Simulation summary

Formula & Symmetry & Functional & Result & expt. \\
\hline
ordered MgSe$_{0.2}$S$_{0.8}$ & I-4 & r²SCANh & computed least direct gap 4.50 eV; density 2.34 g/cm³; energy above competing phases 30 meV/atom & - \\
CsThBrCl3F & Pnma & r²SCAN+rVV10 & formation energy -2.73 eV per atom & - \\
hydrogen sulfide (H$_{2}$S) & Pbcm & r²SCAN+D4 & volume 14.4 Å³ per atom & H2S (P42): volume = 15.50 Å³/atom (diffraction) \\
Ba$_{2}$AuAs & Cmcm & r2SCAN & net magnetic moment 0.00 μB per atom & - \\
LaRhSn$_{2}$ & Cmcm & r2SCAN & formation energy -0.84 eV per atom & - \\
IrPSe & P2$_{1}$3 & r2SCAN & computed band gap 1.74 eV & - \\
LaGdSb & I4/mmm & r2SCAN & density 7.26 g/cm³; energy above competing phases -35 meV/atom; cohesive energy 4.58 eV/atom; states at Fermi level 0.61 per eV per atom & - \\
Rb$_{2}$Ag$_{2}$ZrS$_{4}$ & C222 & r²SCAN+rVV10 & formation energy -1.19 eV per atom & - \\